Crystal	Symmetry	System	Method	Remark	Result	experimental value
InGaPAs	Pmm2	Al replacing Ga (Al_{Ga}), -1% biaxial strain in the (100) plane ({100} in the parent tetragonal cell), 1/8 doping	PBEsol+D3(BJ)	-	computed largest E_g near the Fermi energy 0.401 eV; computed energy gap between occupied and unoccupied states 0.401 eV	-
L11 NiCu	R-3m	(10-10) surface, 4.9 Å film	LDA	-	average DOS within approximately ±0.2 eV of the Fermi level 1.292 states/eV per atom	-
molybdenum	-	-	PBEsol	-	lattice parameter a 3.129 Å	a = 3.146 Å (X-ray powder camera)
hafnium zirconium titanium nitride (HfZr2TiN4)	P2/m	in-plane biaxial strain of +1.2%, (001) orientation ({0001} in the parent hexagonal cell)	PBEsol	-	average DOS within approximately ±0.4 eV of the Fermi level 0.370 states/eV per atom	-
(100)-oriented orthorhombic strontium stannate surface	Pnma	5.8 Å thick film	PBE	-	computed energy band gap 1.74 eV	bulk SrSnO3 (orthorhombic perovskite, Pnma): band gap 4.27 eV (indirect)
InSn intermetallic	C2/m	(010)-oriented surface, 10.1 Å thick film	PBEsol	-	work function φ 4.03 eV	-
GeSi5N8	I-4	neutral Si vacancy (V_{Si}) (site 2 of 2), 28-site supercell	PBE	-	total spin moment m_s of the cell 4 μB; largest local magnetic moment (spin contribution) 0.231 μB	-
LiAg intermetallic	P63/mmc	(10-10)-oriented surface, 10.2 Å thick film	PBE	-	average DOS within approximately ±0.2 eV of the Fermi level 0.361 states/eV per atom	-
HfTiO4	P-421m	(100) surface, 9.5 Å film	HSE06	-	E_vac − E_VBM 8.63 eV	-
titanium molybdenum nitride (Ti5MoN6)	C2/m	(100)-oriented surface, 4.5 Å thick film	BLYP	-	work function φ 2.80 eV	-
TaPt3 intermetallic	Pmmn	Zn replacing Pt (Zn_{Pt}) (site 2 of 2), Zn doping level: 16.7%	MS2	-	average DOS within approximately ±0.4 eV of the Fermi level 0.445 states/eV per atom	-
V2CO	R-3m	-	LDA	-	formation energy -1.38 eV per atom	-
(010)-oriented MnP-type chromium phosphide surface	Pnma	6.0 Å thick film	PBE	doubtful	work function φ 4.49 eV	-
Nb2CN	P-3m1	(10-10) surface, 10.4 Å film	PBE	-	computed energy band gap 0.00 eV	-
indium gallium nitride (InGa2N3)	Cmc21	-	r2SCAN+D3(BJ)	-	formation energy -0.50 eV per atom	-
indium aluminum antimonide (InAlSb2)	P-4m2	neutral In-on-Al antisite defect (In_{Al}), +1% biaxial (001) strain, 32-atom supercell, elemental reference states	PET-OMat-S (machine-learned potential)	-	defect formation energy 0.07 eV	-
(11-20)-oriented Al2CS surface	R3m	10.4 Å thick film	r2SCAN+D3(BJ)	-	conduction band minimum below the vacuum level 3.66 eV	-
lithium niobite (LiNbO2)	-	(11-20)-oriented surface, 4.3 Å thick film	SevenNet-l3i5 (machine-learned potential)	-	surface energy γ 1.64 J/m²	-
15R-silicon carbide	-	neutral C vacancy (V_{C}) (site 2 of 5), 40-site supercell	HSE06@PBE	-	computed largest E_g near the Fermi energy 1.486 eV; computed energy gap between occupied and unoccupied states 0.520 eV	undoped SiC (15R, R3m): band gap 3.02 eV
diamond-cubic Ge	Fd-3m	(111) surface, 13.3 Å film, hydrogen-capped	PBEsol	-	conduction band minimum below the vacuum level 4.21 eV	-
CsTlClBr	P4mm	Pb replacing Tl (Pb_{Tl}), substituted fraction x = 1/8	PBEsol	doubtful: it includes the strain energy of another functional's geometry	substitution energy 1.46 eV	-
(110)-oriented ferroelectric sodium nitrite surface	-	5.9 Å thick film	r²SCAN	-	mean nearest-neighbour distance 1.539 Å; film thickness (nucleus to nucleus) 3.942 Å; smallest interatomic separation 1.256 Å	-
lithium fluoride (Li2F)	P-3m1	O replacing F (O_{F}), substituted fraction x = 1/9	PBE	-	lattice parameter a 2.900 Å; unit-cell parameter c 5.073 Å; avg. dopant–NN distance (6 neighbors) 1.887 Å; change in average atomic volume 1.236 %	-
Ni8GeSi7	Pm	-	PBE	-	volume 12.4 Å³ per atom	-
LiSi2N3	Cmc21	Ga substituting for Si, 1 in 12	PBE	-	lattice parameter a 9.316 Å; unit-cell parameter b 5.364 Å; unit-cell parameter c 4.842 Å; avg. dopant–NN distance (4 neighbors) 1.914 Å; change in average atomic volume 1.917 %	-
(010)-oriented Cd2ZnS2Se surface	Imm2	18.2 Å thick film	HSE06@PBE	-	conduction band minimum below the vacuum level 4.11 eV	-
(11-20)-oriented hexagonal cadmium telluride surface	-	9.3 Å thick film	HSE06@PBE	-	computed minimum vertical band gap 2.211 eV	CdTe (P63mc): band gap 1.47 eV (film, UV-Vis absorption)
antifluorite lithium sulfide	Fm-3m	-	PBE	-	static ε_r 7.7	-
B20 cobalt monogermanide	P213	-	MACE-MPA-0 (machine-learned potential)	-	volume 12.4 Å³ per atom	-
cobalt germanide (Co3Ge2)	P-6m2	(11-20)-oriented surface, 3.9 Å thick film	PBEsol	-	surface energy γ 1.62 J/m²	-
B12AsP	R3m	-	PET-OMat-S (machine-learned potential)	-	Voigt–Reuss–Hill shear modulus 163.6 GPa; modulus of elasticity (Hill average) 378.6 GPa; highest zone-center phonon frequency of the computed cell 1013 cm^-1; mixing energy relative to B6P and B6As in the R-3m structure 4.378 meV per atom; ν_VRH 0.157; polycrystalline longitudinal sound velocity 11.40 km s⁻¹	-
cesium rubidium platinum chloride (CsRbPtCl6)	F-43m	(110)-oriented surface, 7.4 Å thick film	PBEsol	doubtful: it includes the strain energy of another functional's geometry	surface energy γ 0.15 J/m²	-